Within PET-OMAD-S (machine-learned potential), TiPd2 in I4/mmm (at 5 GPa) is found to have an atomic volume of 15 Å3/atom.
Within rMS-RPBEl, Pt2Al3 in P-3m1 is found to have an atomic volume of 16 Å3/atom.
Ge2H4O2SSe in Pc (at 3 GPa) was studied in r2SCAN+D3(BJ)-ATM, where its atomic volume equals 13 Å3/atom.
Sc2O3 in Pbcn was studied in SevenNet-0 (machine-learned potential), where its atomic volume equals 12 Å3/atom. As measured, Sc2O3 (Ia-3) has a volume of 11.96 Å³/atom (diffraction).
Sb2O3 in P21/m was studied in r2SCAN+D3(BJ), where its atomic volume equals 17 Å3/atom. Measurements on Sb2O3 (Fd-3m) find a volume of 17.10 Å³/atom (diffraction).
PdTiNi2Ge2 in P-6m2 was studied in rVV10, where its atomic volume equals 14 Å3/atom.
Ba2Ir2Al7Ga in P2/m was studied in DFT-HSE06, where its atomic volume equals 21 Å3/atom.
Within DFT-PBEsol, CrZn12 in Im-3 (remark: not the ground state) is found to have an atomic volume of 15 Å3/atom.
Pd3Cu2In2 in R-3m (-0.5% biaxial strain in the (0001) plane) was studied in DFT-r2SCAN, where its atomic volume equals 16 Å3/atom.
Within DFT-r2SCAN, HfSn2NbS8 in C2/m is found to have an atomic volume of 23 Å3/atom.
Na2SiS3 in Cmc21 was studied in BEEF-vdW, where its atomic volume equals 24 Å3/atom.
Ruddlesden-Popper Sr2TiO4 in I4/mmm (+4.5% uniaxial strain along [110]) was studied in DFT-PBEsol, where its atomic volume equals 14 Å3/atom. Experimentally, unstrained Sr2TiO4 (I4/mmm) has a volume of 13.58 Å³/atom (diffraction).
Ba2PbMoO6 in C2/m was studied in DFT (LDA), where its atomic volume equals 15 Å3/atom.
Ir3Au in I4/mmm was studied in DFT-PBEsol, where its atomic volume equals 15 Å3/atom.
Sc2FeAl4Ga2 in I4/mmm was studied in DFT (LDA), where its atomic volume equals 16 Å3/atom.
Within PET-MAD-S 1.6 (machine-learned potential), InGa6As5Bi2 in Imm2 ((001) biaxial strain, ε = +2.25%) is found to have an atomic volume of 27 Å3/atom.
Ba2NbMoO6 in Fm-3m (at 10 GPa) was studied in MACE-MPA-0 (machine-learned potential) (remark: not the ground state), where its atomic volume equals 14 Å3/atom.
Within MACE-MPA-0 (machine-learned potential), Pb7STe6 in R-3m (at 8 GPa) is found to have an atomic volume of 30 Å3/atom.
RuWO5 in C2/c was studied in MACE-MPA-0 (machine-learned potential), where its atomic volume equals 12 Å3/atom.
Within DFT-PBEsol, MoCu in Pm-3m is found to have an atomic volume of 13 Å3/atom.
Within DFT-r2SCAN, Ti8Co4SnSb3 in Cm is found to have an atomic volume of 17 Å3/atom.
K6AsBi in P-6m2 ((10-10) biaxial strain, ε = -1%) was studied in DFT-PBEsol, where its atomic volume equals 40 Å3/atom.
Ga3Se4 in R-3m was studied in r2SCAN+D3(BJ), where its atomic volume equals 21 Å3/atom.
Within DFT-PBEsol, ZrCo2NiSi5 in P3m1 is found to have an atomic volume of 14 Å3/atom.